First-principles data

formula  symmetry  theory  V/N [Å3/atom]  experiment
rock salt CaTe  -  r2SCAN+rVV10  32.0  volume = 31.93 Å³/atom (diffraction)
ZnLi3RbO3  Cmme  r2SCAN meta-GGA  11.8  -
ThB2  P6/mmm  DFT (PBE)  13.5  -
Sc5Li4Po6Te4  P-3m1  r2SCAN+rVV10  27.7  -
Al4NiGdGe2  R-3m  r2SCAN meta-GGA  18.6  -
CdK2O2  Pbcn  r2SCAN meta-GGA  19.1  volume = 19.20 Å³/atom (diffraction)
NiNbTiSi2  Cm  r2SCAN meta-GGA  14.4  -
TlTh2C2Te2  C2/m  r2SCAN meta-GGA  26.5  -
Rh2ScGe  I4/mmm  r2SCAN meta-GGA  14.9  -
rock salt ZrN  Fm-3m  r2SCAN meta-GGA  12.1  volume = 11.99 Å³/atom (diffraction)
Be2Hf  P6/mmm  r2SCAN meta-GGA  13.1  -
K2SrTa2O7  I4/mmm  r2SCAN meta-GGA  14.4  volume = 14.42 Å³/atom (diffraction)
Y2Te3  Fddd  r2SCAN+rVV10  34.6  -
AlLiO2  Fd-3m  r2SCAN meta-GGA  7.9  AlLiO2 (P41212): volume = 10.52 Å³/atom (diffraction)
Si(SO4)2  R-3c  r2SCAN+D4  11.3  -
GaCu5  P-62m  r2SCAN meta-GGA  11.8  -
NaCa3N  P63/mmc  r2SCAN+rVV10  29.8  -
Ti2CH2  P-3m1  r2SCAN meta-GGA  8.3  -
LaPb4CsF12  C2  r2SCAN meta-GGA  18.2  -
IrBaP  P4/nmm  r2SCAN meta-GGA  26.9  -
B2 OsTi  Pm-3m  DFT (PBE)  14.8  volume = 14.61 Å³/atom (diffraction)
LaRuGe  P4/nmm  r2SCAN meta-GGA  22.2  -
K2CdSiO4  Pc  r2SCAN meta-GGA  15.8  -
Li2SeO3  C2/m  optB86b-vdW  13.7  -
Ni2Ga2Ge  P-3m1  r2SCAN meta-GGA  13.8  -
LiAuSb  F-43m  r2SCAN meta-GGA  21.1  -
geikielite (TiMgO3)  -  r2SCAN+rVV10  10.2  volume = 10.26 Å³/atom (diffraction)
Sr(OH)2  Pnma  r2SCAN meta-GGA  11.6  -
RhTh3  Cmcm  r2SCAN meta-GGA  28.0  -
ThLi2Te3  R-3  r2SCAN+rVV10  29.3  -
AlCuSiSe4  P222  HSE06+D3  21.7  -
α-CsCl  Pm-3m  r2SCAN meta-GGA  35.5  volume = 35.04 Å³/atom (diffraction)